DFT results

Crystal & Space group & System & Theory & Result & lab value \\
\hline
Ge5As4P25 & P-1 & - & r2SCAN+rVV10 & K$_{0}$ 34 GPa & - \\
CoGa4 & R-3m & (10-11) surface, no spin & r2SCAN & E$_{surf}$ 0.64 J m⁻² & - \\
Zn$_{3}$BeSi$_{2}$O$_{8}$ & C2 & (011)-oriented surface & r2SCAN & E$_{surf}$ 0.89 J m⁻² & - \\
manganese aluminum boride MAB phase & Cmmm & (111)-oriented surface & PBEsol & E$_{surf}$ 2.65 J m⁻² & - \\
KY$_{2}$CuO$_{4}$ & P$\bar{3}$m1 & - & r2SCAN+U & total magnetic moment per atom 0.00 μ_B/atom & - \\
LiPd$_{4}$O$_{5}$ & P4$_{2}$/mmc & - & r2SCAN & total magnetic moment per atom 0.00 μ_B/atom & - \\
Cu$_{2}$HfTe$_{3}$ & C2/m & - & r2SCAN+rVV10 & volume per atom 24.0 Å3/atom & volume = 24.42 Å³/atom (diffraction) \\
Ba$_{4}$Zn$_{4}$Sn$_{18}$Ge & I$\bar{4}$3m & - & r2SCAN & volume per atom 30.5 Å3/atom & - \\
Y$_{2}$SbTe$_{3}$ & P$\bar{4}$m2 & spin-orbit: if heavy & the bands' velocities (r2SCAN, with PBEsol's spin-orbit correction) & plasma frequency (r2SCAN, with any SOC correction) 4.78 eV & - \\
Ta$_{2}$Tc$_{5}$Ge$_{2}$ & P3m1 & - & isotropic Eliashberg theory in r2SCAN & superconducting critical temperature T$_{c}$ from the isotropic Eliashberg equations 0.0 K & - \\
YAsS & Pnma & - & r2SCAN & volume per atom 21.1 Å3/atom & - \\
V2Mo & P-3m1 & no spin & r2SCAN & volume per atom 14.0 Å3/atom & - \\
CuGaTeS & Cc & temperature: 300 & r2SCAN & highest principal lattice thermal conductivity (LTC) at room temperature from an r2SCAN phonon BTE calculation 9.13 W/(m·K); mean κ$_{lat}$ at room temperature with no phonon–isotope scattering (r2SCAN phonon BTE) 8.30 W/(m·K); 4ph scattering rate Γ$_{4ph}$ normalised by the total rate for heat-carrying modes at room temperature (BTE with r2SCAN force constants) 11.4 %; phonon MFP at 50% of cumulative κ$_{L}$ at room temperature from the Boltzmann transport equation with r2SCAN 152.4 nm; κ$_{L}$ along a at room temperature (BTE, r2SCAN) 8.30 W/(m·K); lattice thermal conductivity along the b axis at room temperature (BTE, r2SCAN) 7.14 W/(m·K) & - \\
La3Co2Ga3O12 & Ia-3d & - & r2SCAN & total magnetic moment per atom 0.00 μ_B/atom & - \\
BeTa$_{4}$Te$_{4}$ & Pbam & - & rev-vdW-DF2 & enthalpy of formation -0.33 eV per atom & - \\
YMnGa & Pnma & - & r2SCAN & volume per atom 20.5 Å3/atom & - \\
Lu$_{2}$ScGaO$_{6}$ & P2$_{1}$/c & - & r2SCAN & K$_{0}$ 194 GPa & - \\
titanium(III) oxide (Ti$_{2}$O$_{3}$) & R$\bar{3}$c & - & a learned potential, quasi-harmonic to first order, on a structure that the potential relaxed and DFT didn't & MLIP-predicted c-axis CTE at room temperature 12.6 ×10⁻⁶ K⁻¹ & linear thermal expansion coefficient = 26 10⁻⁶/K (along c, 283 to 333 K) \\
Sn$_{8}$Si$_{4}$TeSe$_{5}$S$_{10}$ & P1 & - & r2SCAN & K$_{0}$ 18 GPa & - \\
ThSn$_{2}$O$_{6}$ & C2/m & (010)-oriented surface & r2SCAN & E$_{surf}$ 1.21 J m⁻² & - \\
RaPrCuS$_{3}$ & Cmcm & - & r2SCAN+rVV10, harmonic & lowest Γ-point optical phonon frequency (r2SCAN, negative if imaginary) 52 cm-1; r2SCAN frequency of the highest-lying Γ phonon before the LO-TO correction 330 cm-1; softest cell-doubling zone-boundary phonon in r2SCAN (imaginary frequencies given as negative) -9 cm-1; r²SCAN minimum phonon frequency (negative if imaginary, otherwise set to 0) -9 cm-1; max. phonon freq. (r2SCAN) 331 cm-1 & - \\
LuYO$_{3}$ & P6$_{3}$cm & - & r2SCAN & enthalpy of formation -3.80 eV per atom & - \\
InAlTe$_{2}$ICl & P3m1 & - & r2SCAN+rVV10 with independent particles and HSE06's gap & difference in optical absorption threshold between polarizations 0.82 eV; ion-clamped dielectric constant within the independent-particle approximation (IPA) 5.51; theoretical maximum solar cell efficiency for a film 500 nm thick 12.1 %; optical absorption coefficient α at 589 nm 0.00 per μm & - \\
ScZrCu$_{2}$ & Fm$\bar{3}$m & - & r2SCAN & mass density 6.38 g/cm^3; ΔE vs. competing phases 49 meV per atom; E$_{coh}$ 4.54 eV per atom; total DOS at the Fermi energy 1.02 per eV per atom & - \\
TiTaCS2 & Pnma & start: r²SCAN & G₀W₀@r2SCAN & inelastic lifetime τ of 2 eV electrons in the G0W0 approximation 6.1 fs; inelastic mean free path (IMFP) of 2 eV electrons from G₀W₀ 1.5 nm; τ$_{h}$ at 2 eV (G₀W₀) 9.3 fs; G0W0 hole inelastic mean free path at 2 eV 2.9 nm; inelastic mean free path (IMFP) of 5 eV electrons from G₀W₀ 0.4 nm & - \\
GaBP$_{2}$ & P$\bar{4}$m2 & - & r2SCAN & K$_{0}$ 118 GPa & - \\
RuAsTe & P2$_{1}$/c & - & r2SCAN & shear elastic modulus 93 GPa; modulus of elasticity in tension 225 GPa & - \\
VPt$_{3}$ & P6$_{3}$/mmc & (0001)-oriented surface & r2SCAN & E$_{surf}$ 1.74 J m⁻² & - \\
HgZn$_{2}$BeSe$_{4}$ & I$\bar{4}$ & - & DD-RSH-CAM with spin-orbit coupling & offset of the lowest direct gap above the band gap calculated with DD-RSH-CAM 0.00 eV & - \\
BiInS$_{2}$ & Cmcm & - & r2SCAN+rVV10, with independent particles & extinction coefficient k of the film at 193 nm 1.85; Re(ñ) of the film at 193 nm 1.62 & - \\
MnRuAl$_{3}$ & P4mm & - & r2SCAN, with independent particles & extinction coefficient k of the film at 193 nm 2.37; Re(ñ) of the film at 193 nm 2.07; thickness giving an optical density (OD) of 3 at a wavelength of 193 nm 44 nm & - \\
Be$_{8}$GeSi$_{2}$As$_{2}$Se$_{7}$ & P$\bar{4}$m2 & - & r2SCAN & K$_{0}$ 80 GPa & - \\